Computed values

formula & symmetry & system & method & remark & result & measured \\
\hline
TiVO4 & Pca21 & Sb substituting for V, 1 in 8 & r2SCAN+rVV10 & doubtful: the cells may differ in a second way, such as a distortion that only some of them made, so their differences needn't come from the stated change & calculated largest gap near E_F 1.404 eV; calculated electronic gap between occupied and empty levels 0.358 eV & - \\
Mg2YCu2Ge2 & R-3m, no. 166 & Sb-for-Ge substitution, 1 in every 8 substituted & r²SCAN & - & ΔE_sub 0.49 eV & - \\
Nb2NiPt & C2/m, no. 12 & - & SG4 & doubtful: it includes the strain energy of another functional's geometry & NbPt–NbNi mixing energy (Pmma endmembers as reference) 17.05 meV per atom & - \\
SrSn2Se3 & - & (010)-oriented slab, ≈11-Å-thick layer, indices in the ordered crystal's lattice basis & HSE12 & - & IP 4.74 eV & - \\
rutile-type SiO2 & - & - & revTPSS & - & calculated E_g (direct) 5.754 eV & optical gap 8.75 eV (single crystal, 290 K, optical absorption threshold) \\
CsRb3Pb4Br12 & Im-3m, no. 229 & - & mTASK & - & electron effective mass 0.25 m_0 & - \\
B4P2AsSb & Cm, no. 8 & Ge-for-As substitution, 1 in every 4 substituted & revTPSS & doubtful: it includes the strain energy of another functional's geometry & ΔE_sub 0.76 eV & - \\
CaAl2Se4 & Cccm & neutral Al interstitial, 28-atom cell, from the pure elements & MACE-MPA-0 (machine-learned potential) & - & energy of formation 1.72 eV & - \\
Pd2Si & P31m, no. 157 & In-for-Si substitution (site 2 of 2), 1 in every 9 substituted & LDA & - & average DOS within approximately ±0.4 eV of the Fermi level 0.259 states/eV per atom & - \\
Pb4SSe2Te & P2/m, no. 10 & I-for-Te substitution, 1 in every 4 substituted & HSE06 & doubtful: it includes the strain energy of another functional's geometry & ΔE_sub 0.46 eV & - \\
Sb2S2Te & R3m, no. 160 & nanosheet, 2-layer stack & PBEsol+D3(BJ) & doubtful & EA 3.98 eV & - \\
In3GaAs4 & P3m1 & (11-20) surface, 8.4 Å film & HSE06 & - & IP 5.52 eV & - \\
ordered SnS1.5Te0.5 & P1, no. 1 & As-for-Te substitution (site 1 of 2), 1 in every 4 substituted & LDA & doubtful: it includes the strain energy of another functional's geometry & ΔE_sub 0.66 eV & - \\
ordered Si0.75Ge0.25S2 & I-42m, no. 121 & - & r2SCAN+D3(BJ) & - & D_calc 2.716 g/cm3; mean nearest-neighbour distance 2.150 Å; lattice constant a 4.785 Å; lattice constant c 22.08 Å; average distance d_avg from Ge to the 4 nearest atoms 2.231 Å; average distance d_avg from Si to the 4 nearest atoms 2.145 Å & - \\
Mg3YCu3 & P63/m & (0001) surface, 4.4 Å film & HSE06 & - & average DOS within approximately ±0.2 eV of the Fermi level 0.583 states/eV per atom & - \\
SrCaIn2Al2Te5Se3 & P1 & - & PBEsol & - & formation energy from the elements -0.85 eV atom⁻¹ & - \\
CsLiHgTe2 & I-4m2, no. 119 & Sb-for-Hg substitution, 1 in every 5 substituted & TASK & - & calculated largest gap near E_F 0.783 eV; calculated electronic gap between occupied and empty levels 0.102 eV & - \\
Mn2Ga5 & P4/mbm & (100) surface, 13.0 Å film & r²SCAN & - & mean nearest-neighbour distance 2.590 Å; separation of the film's two opposite outermost atomic planes 12.55 Å; minimum interatomic distance 2.493 Å & - \\
Hf3Ta4NbC8 & P2/m & B substituting for C (next to 3 Hf, 1 Nb and 2 Ta), 1 in 16 & r²SCAN & - & average DOS within approximately ±0.4 eV of the Fermi level 0.252 states/eV per atom & - \\
Mn2Ga2Sn & - & (0001) film, about 15 Å thick (on the ordered crystal's own axes), with Al for the outermost Ga & r²SCAN & - & calculated band gap E_g 0.00 eV & - \\
Pd8AuSn6 & R-3, no. 148 & - & PBEsol & - & compression modulus 123 GPa & - \\
Nb4V2C3 & - & (10-10)-oriented slab, thickness ≈ 9 Å, indexed as {11-20} in the underlying hexagonal cell, W substituted for the outermost Nb & vdW-DF & - & vacuum work function 3.64 eV & - \\
Ge2PtSe2Te2 & - & Ga-for-Ge substitution in a sheet, 1 in every 10 substituted & PBEsol & doubtful & total spin moment per cell 0.372 μB; maximum spin magnetic moment on a single atom 0.021 μB & - \\
CrB-type NiB & - & In-for-Ni substitution, 1 in every 12 substituted & SOGGA & - & average DOS within approximately ±0.4 eV of the Fermi level 0.390 states/eV per atom & - \\